* Er2Se2S in Immm: the Hubbard-I limit (on PBEsol, with multiplets scaled to measurement) f ion's valence in the Hubbard-I limit 3, energy to bring an electron from the filled bands into the f shell, in the Hubbard-I limit 4.0 eV